## Sr2Sc3InO8 (Cm), +0.75% biaxial strain in the (100) plane
r²SCAN+SOC results
atomic volume: 12.9 A^3/atom

## Ba2RuRhGe2 (P-4m2)
BEEF-vdW results
atomic volume: 27.7 A^3/atom

## SrCa₂SSe₂ (Immm, No. 71), (001) plane strained biaxially by -3.6%
vdW-DF3-opt1 results
atomic volume: 24.5 A^3/atom

## Ag₂CuSbTe₄ (I4̄2m, No. 121)
r2SCAN meta-GGA results
atomic volume: 31.3 A^3/atom

## Ti₂Ir₃RhSn₂ (C222, No. 21)
PET-MAD-S 1.6 (machine-learned potential) results
atomic volume: 15.7 A^3/atom

## scheelite-type CaMoO₄ (I4₁/a, No. 88), (001) plane strained biaxially by +2%
r2SCAN meta-GGA results
atomic volume: 13.3 A^3/atom
lab value: unstrained CaMoO4 (I41/a): volume = 12.98 Å³/atom (diffraction)

## Sc₂GaAlN₄ (C2/m, No. 12), under 4 GPa
MS0 results
atomic volume: 10.0 A^3/atom

## La₂AsTe (P4/mmm, No. 123)
HSE06 hybrid DFT results
atomic volume: 31.5 A^3/atom

## Tl2PbCl6 (P-3m1)
DFT (PBEsol) results
atomic volume: 28.5 A^3/atom

## InGaAsSb (P4mm), -0.75% biaxial strain in the (001) plane
HSE06 hybrid DFT results
atomic volume: 25.7 A^3/atom

## YTi₂Ir₂ (Fmmm, No. 69)
optB88-vdW results
atomic volume: 19.3 A^3/atom

## La₂Ag₂O₅ (C2/m, No. 12), (100) plane strained biaxially by -1.5%
r²SCAN+D4 results
atomic volume: 14.8 A^3/atom

## Cd₅HgSSe₅ (R3, No. 146)
r²SCAN0 results
atomic volume: 28.0 A^3/atom

## Cd₂SnO₄ (C2/m, No. 12)
PET-OMAD-S (machine-learned potential) results
atomic volume: 13.4 A^3/atom
lab value: Cd2SnO4 (Pbam): volume = 12.51 Å³/atom (diffraction)

## Cu₂Ga₂SeS₃ (C2, No. 5)
r2SCAN meta-GGA results
atomic volume: 19.4 A^3/atom

## CsNaLiP (R3m, No. 160)
PET-OMAD-S+D3(BJ) (machine-learned potential) results
atomic volume: 27.2 A^3/atom

## YTeF (P6₃mc, No. 186)
PET-MAD-S 1.6 (machine-learned potential) results
atomic volume: 24.3 A^3/atom

## Nb3Mo5 (Amm2)
TM results
atomic volume: 16.3 A^3/atom

## ZrCo₂P₂ (P3̄m1, No. 164), under 1.5 GPa
HSE06 hybrid DFT results
atomic volume: 13.5 A^3/atom

## CaTe (P6₃/mmc, No. 194)
PET-OMat-S+D3(BJ) (machine-learned potential) results
atomic volume: 31.5 A^3/atom
lab value: CaTe (Fm-3m): volume = 31.93 Å³/atom (diffraction)

## CuGaSeTe (I2₁2₁2₁, No. 24)
SCAN+rVV10 results
atomic volume: 24.1 A^3/atom

## GaTaO₄ (Cmmm, No. 65), +2% strain applied along the [010] axis
MS2 results
atomic volume: 11.1 A^3/atom

## Zr2S (P63/mmc)
DFT-LDA results
atomic volume: 19.4 A^3/atom

## CsAgTe (P6₃/mmc, No. 194)
SevenNet-l3i5 (machine-learned potential) results
atomic volume: 38.7 A^3/atom